Calculated properties

InGaN2 (P-4m2), neutral point defect V(N) (next to 4 Ga), 32-atom cell by HSE06 → theoretical max. energy gap near E_F 1.289 eV, theoretical energy gap between occupied and unoccupied states 0.000 eV [experiment: In0.5Ga0.5N (alloy, wurtzite, P63mc): band gap = 1.75 eV (film, 295 K, optical absorption)]
LiAgSO4 (I-4), point defect Hg(Ag), 1 in 5 by HSE06 → theoretical max. energy gap near E_F 2.113 eV, theoretical energy gap between occupied and unoccupied states 1.436 eV, M_tot per cell 1 Bohr magnetons, largest local magnetic moment (spin contribution) 0.491 Bohr magnetons
SnZrCl6 (R-3), point defect Al(Sn), 1 in 4 by BEEF-vdW → theoretical max. energy gap near E_F 2.717 eV, theoretical energy gap between occupied and unoccupied states 0.000 eV
Y3ScO6 (R-3), Ga substituting for Sc (site 1 of 2), 1 in 4 by HSE06 → theoretical max. energy gap near E_F 6.138 eV, theoretical energy gap between occupied and unoccupied states 6.138 eV
Hf2ZrS4Se2 (P3m1) by rVV10 → theoretical max. energy gap near E_F 0.569 eV, theoretical energy gap between occupied and unoccupied states 0.569 eV
Si5C3 (I-42m), neutral point defect V(C) (site 1 of 2), 40-atom cell by DD-RSH-CAM (remark: doubtful: the moment doesn't fit the electron count, so bands are partly filled on this k-mesh) → theoretical max. energy gap near E_F 0.469 eV, theoretical energy gap between occupied and unoccupied states 0.000 eV, M_tot per cell 1.75 Bohr magnetons, largest local magnetic moment (spin contribution) 0.083 Bohr magnetons
3R β-CuCNS (R3m), point defect Ti(Cu), 1 in 16 by LDA → theoretical max. energy gap near E_F 1.161 eV, theoretical energy gap between occupied and unoccupied states 0.373 eV [experiment: undoped CuCNS (beta, hexagonal (rhombohedral), R3m): band gap = 3.6 eV (powder, UV-visible absorption)]
CaMg2MnSe4 (Fmmm), point defect As(Se) (next to 1 Ca, 4 Mg and 1 Mn), 1 in 16 by r2SCAN+rVV10 → theoretical max. energy gap near E_F 1.135 eV, theoretical energy gap between occupied and unoccupied states 0.294 eV
PbCd2STe2 (P3m1), neutral Pb vacancy, 24-atom cell by LDA → theoretical max. energy gap near E_F 0.598 eV, theoretical energy gap between occupied and unoccupied states 0.000 eV
Cd7HgS7Se (R3m), neutral point defect S(i), 48-atom cell by LC-ωPBE → theoretical max. energy gap near E_F 5.927 eV, theoretical energy gap between occupied and unoccupied states 5.927 eV
Mg2CdZnS4 (P3m1), neutral point defect Mg(i), 48-atom cell by DD-r2SCANH → theoretical max. energy gap near E_F 2.645 eV, theoretical energy gap between occupied and unoccupied states 2.645 eV
Ge2N2O (Cmc21) by r2SCAN → theoretical max. energy gap near E_F 3.393 eV, theoretical energy gap between occupied and unoccupied states 3.393 eV
Mg4CdZn3O8 (P3m1) by DD-r2SCANH → theoretical max. energy gap near E_F 3.393 eV, theoretical energy gap between occupied and unoccupied states 3.393 eV
delafossite AgInO2 (R-3m), V substituting for Ag, 1 in 13 by HSE06 (remark: doubtful: the moment doesn't fit the electron count, so bands are partly filled on this k-mesh) → theoretical max. energy gap near E_F 0.647 eV, theoretical energy gap between occupied and unoccupied states 0.000 eV, M_tot per cell 2.25 Bohr magnetons, largest local magnetic moment (spin contribution) 1.842 Bohr magnetons [experiment: undoped AgInO2 (3-layer polytype, R-3m): band gap = 2.05 eV (powder, diffuse reflectance)]
Na4AuCoO5 (Cmcm), neutral point defect V(Au), 44-atom cell by DSH (remark: doubtful) → theoretical max. energy gap near E_F 1.871 eV, theoretical energy gap between occupied and unoccupied states 0.000 eV
tetragonal YNbO4 (I41/a), Sb substituting for Y, 1 in 8 by HSE06 (remark: doubtful: the cell's symmetry or starting geometry may have kept it from a lower structure) → theoretical max. energy gap near E_F 4.194 eV, theoretical energy gap between occupied and unoccupied states 4.194 eV [experiment: undoped YNbO4 (monoclinic fergusonite, C2/c): band gap = 4.55 eV (powder, UV-vis diffuse reflectance)]
RbAgH2Br4 (I222) by ωB97X → theoretical max. energy gap near E_F 8.707 eV, theoretical energy gap between occupied and unoccupied states 8.707 eV
Al10Ge2O19 (Cmc21) by RS-DDH → theoretical max. energy gap near E_F 5.917 eV, theoretical energy gap between occupied and unoccupied states 5.917 eV
In4Ga4Se5Te3 (Pm), point defect As(Te) (site 3 of 3), 1 in 6 by HSE06+D3(BJ) → theoretical max. energy gap near E_F 0.833 eV, theoretical energy gap between occupied and unoccupied states 0.000 eV
SiP, sheet by r2SCAN+rVV10 → theoretical max. energy gap near E_F 1.683 eV, theoretical energy gap between occupied and unoccupied states 1.683 eV
In6P3AsSb2 (Pm) by LAK → theoretical max. energy gap near E_F 0.397 eV, theoretical energy gap between occupied and unoccupied states 0.397 eV
BaH2O7Cl2 (C2/c), Br substituting for Cl, 1 in 4 by GW (G0W0 from r2SCAN) → theoretical max. energy gap near E_F 8.208 eV, theoretical energy gap between occupied and unoccupied states 8.208 eV
KH8N3 (C2221) by r2SCAN+D3(BJ) → theoretical max. energy gap near E_F 3.078 eV, theoretical energy gap between occupied and unoccupied states 3.078 eV
Pb2ZrTiO6 (P4mm), neutral point defect V(O) (next to 2 Ti), 30-atom cell by PBEsol+U → theoretical max. energy gap near E_F 1.124 eV, theoretical energy gap between occupied and unoccupied states 0.712 eV
InGa2AlSb4 (P-4m2) by GW (G0W0 from r2SCAN) → theoretical max. energy gap near E_F 0.801 eV, theoretical energy gap between occupied and unoccupied states 0.801 eV
theta-Al2O3 by GW (G0W0 from r2SCAN) → theoretical max. energy gap near E_F 7.673 eV, theoretical energy gap between occupied and unoccupied states 7.673 eV [experiment: band gap = 7.4 eV (θ)]
CuSiO3 (Pmma), point defect Bi(Si), 1 in 6 by DD-r2SCANH (remark: not the ground state; doubtful) → theoretical max. energy gap near E_F 2.583 eV [experiment: undoped CuSiO3 (dehydrated dioptase, R-3): band gap = 3.52 eV (powder, 300 K, UV-VIS reflectance)]
AgCrTiS4 (I212121) by HISS (remark: doubtful) → theoretical max. energy gap near E_F 0.928 eV, theoretical energy gap between occupied and unoccupied states 0.928 eV, largest local magnetic moment (spin contribution) 3.014 Bohr magnetons
CaLa2HfO6 (R3) by PBEsol → theoretical max. energy gap near E_F 4.432 eV, theoretical energy gap between occupied and unoccupied states 4.432 eV
BH3S (Pmc21) by HSE06+D3 → theoretical max. energy gap near E_F 6.035 eV, theoretical energy gap between occupied and unoccupied states 6.035 eV
wurtz-stannite AgCd2GaS4 by RS-DDH → theoretical max. energy gap near E_F 2.409 eV, theoretical energy gap between occupied and unoccupied states 2.409 eV [experiment: optical gap = 2.15 eV (orthorhombic, 300 K)]
CdHgZnTe3 (P3m1), neutral point defect V(Te) (site 1 of 6), 36-atom cell by HISS → theoretical max. energy gap near E_F 0.919 eV, theoretical energy gap between occupied and unoccupied states 0.919 eV